Computed values

Within rev-vdW-DF2, Mo₃VS₃Se₅ [P3m1] is found to have a calculated E_gap of 0.00 eV. C₁₆H₈N₂ [P1̄] (at 1 GPa) was studied in DD-r2SCANH, where its calculated E_gap equals 2.76 eV. SbBN2 [P21/m] was studied in r2SCAN+D3(BJ) (remark: doubtful), where its density of states N(E) averaged over approximately EF ± 0.2 eV equals 0.077 states/eV per atom. Within PET-OMat-S (machine-learned potential), CuSn₃ [Pm3̄m] is found to have an atomic volume of 23.8 Å3/atom. Within DFT-PBEsol, Ba3Mg2Cu2Bi4 [P-3m1] (+2% biaxial strain in the (0001) plane) is found to have an energy difference ΔE with respect to the unstrained lattice of 6.424 meV atom⁻¹ and an average in-plane stress (tensile positive) of 1.662 GPa. Within DFT-HSE06, TaPd₅Si [P4/mmm] (remark: without LO-TO splitting) is found to have an ω_max(Γ) of 352 cm^-1. Ba₃SrPb₂O₆ [P3̄m1] was studied in DFT-HSE06, where its enthalpy of formation equals -2.10 eV/atom. ScPd₂Ga₄ [R3̄m] (uniaxial strain ∥ [112̄0]: +1%) was studied in DFT-r2SCAN, where its atomic volume equals 16.7 Å3/atom. Within DFT-HSE06, zirconium orthogermanate [I4̄m2] is found to have a calculated E_gap of 4.87 eV. CoFe₇B₄ [Amm2] (at 9 GPa) was studied in DFT-PBEsol, where its cell parameter a equals 6.958 Å, its lattice parameter b equals 4.095 Å, its c-axis lattice parameter equals 6.991 Å, its density equals 8.221 g/cc, its avg. NN distance rNN equals 2.081 Å and its min. Fe–1NN distance equals 2.105 Å. Mn₄Pt₅ [I4/mmm] was studied in PET-OMat-S (machine-learned potential) (remark: without LO-TO splitting), where its ω_max(Γ) equals 253 cm^-1. Co₄Ga [I4/m] (magnetic ordering: ferromagnetic) was studied in DFT-PBEsol, where its calculated E_gap equals 0.00 eV. Within DFT (LDA), MoPt₃ [Pm3̄m] (ε_biax = -0.75% in the (001) plane) is found to have a calculated E_gap of 0.00 eV. Sr2CuO2ClBr [I4mm] was studied in PBEsol+DMFT, where its largest long-lived d-shell local moment in the paramagnetic state equals 0.814 μ_B and its maximum instantaneous local moment of a d shell equals 0.923 μ_B. Within mBEEF, LaIr₂Zn₂ [I4/mmm] (shear strain of +5.4% between the [100] and [001] directions) is found to have a calculated E_gap of 0.00 eV. Ba₂InBiO₆ [P4/mmm] (P4/mmm configuration, 33% heteroatomic pairs) was studied in DFT-PBEsol, where its atomic volume equals 15.2 Å3/atom. Within DFT (LDA), Hf₂RuIr [Fm3̄m] is found to have an atomic volume of 16.4 Å3/atom. Within rev-vdW-DF2, WNb2S4Se2 [P3m1] (+4.5% biaxial strain in the (0001) plane) is found to have a density of states N(E) averaged over approximately EF ± 0.2 eV of 0.729 states/eV per atom, an energy difference ΔE with respect to the unstrained lattice of 51.76 meV atom⁻¹ and an average in-plane stress (tensile positive) of 8.575 GPa. Within TM, LaIrSiP [P4/nmm] is found to have an atomic volume of 19.5 Å3/atom. Ti₂P₂O₉ [P2₁/c] (uniaxial strain ∥ [010]: +1.6%) was studied in DFT-HSE06, where its calculated E_gap equals 4.72 eV. Within r2SCAN+SOC, MAX-phase niobium gallium carbide (uniaxial strain ∥ [0001]: -1%) is found to have an atomic volume of 14.4 Å3/atom. Cd2PCl [R3m] was studied in PET-OMAD-S (machine-learned potential), where its enthalpy of formation equals -0.33 eV/atom. Tl2SeCl4Br2 [I4/mmm] (+3% biaxial strain in the (001) plane) was studied in TM, where its electron band mass equals 0.54 m_0. Within sX-LDA, argyrodite-type Li₆PSe₅Cl is found to have a calculated minimum direct band gap of 1.766 eV. TaCo₄Al₃ [I4/mmm] was studied in SevenNet-l3i5 (machine-learned potential), where its lowest zone-center optical phonon frequency (negative if imaginary) equals 118.6 cm^-1. Within TM, Pb₂Se₃ [R3̄c] (ε_biax = +1% in the (0001) plane) is found to have a density of states N(E) averaged over approximately EF ± 0.2 eV of 0.844 states/eV per atom. Within r2SCAN+rVV10, HfVSe₂Te₂ [Cm] (remark: doubtful) is found to have a density of states N(E) averaged over approximately EF ± 0.2 eV of 0.353 states/eV per atom. In the lab, Ba3SnO (Pm-3m) shows a volume of 32.34 Å³/atom (diffraction). antiperovskite Ba₃SnO [Pm3̄m] was studied in DFT-PBEsol, where its atomic volume equals 31.3 Å3/atom. SrCa2Te3 [C2/c] was studied in B1WC (remark: doubtful: it includes the strain energy of another functional's geometry), where its energy per atom referenced to the Immm atomic arrangement equals -0.449 meV atom⁻¹. BaTa₂S₆ [C2/m] (ε_biax = -1% in the (100) plane) was studied in PET-OMat-S (machine-learned potential), where its energy difference ΔE with respect to the unstrained lattice equals 1.367 meV atom⁻¹ and its average in-plane stress (tensile positive) equals -0.785 GPa. Ta5Rh [C2/m] was studied in PBEsol+DMFT, where its largest long-lived d-shell local moment in the paramagnetic state equals 0.035 μ_B, its maximum instantaneous local moment of a d shell equals 1.273 μ_B and its quasiparticle mass enhancement factor m*/mb equals 1.012. tristrontium dinitride [R3̄c] was studied in DFT-r2SCAN, where its calculated minimum direct band gap equals 0.678 eV.